Simulation summary

With GGA-PBE, we obtain for KCuMoN2 [P-4m2, #115] (-1.5% uniaxial strain parallel to [100]) a volume of 16.7 Å³/atom. Calculations on ordered Cd0.5Zn0.5Te [P-4m2, #115] with PET-OMat-S (machine-learned potential) yield a volume of 32.8 Å³/atom. Calculations on FePtPdNi [Pmm2, #25] with GGA-PBE yield a volume of 13.6 Å³/atom. With GGA-PBEsol, we obtain for LiMgIn2 [F-43m, #216] a volume of 21.9 Å³/atom. Calculations on TaNb6N7 [R-3, #148] (external pressure of 3 GPa) with r²SCAN yield a volume of 10.7 Å³/atom. With SevenNet-l3i5 (machine-learned potential), we obtain for ordered Ta0.5Nb0.5C [P-6m2, #187] ((0001) biaxial strain, ε = +1.6%) a volume of 13.7 Å³/atom. With PET-OMAD-S (machine-learned potential), we obtain for In4PN3 [P-43m, #215] a volume of 17.7 Å³/atom. Calculations on 3C-SiC [F-43m] (at 4 GPa) with GGA-PBE yield a volume of 10.3 Å³/atom. In the lab, SiC (F-43m) at ambient pressure shows a volume of 10.35 Å³/atom (diffraction).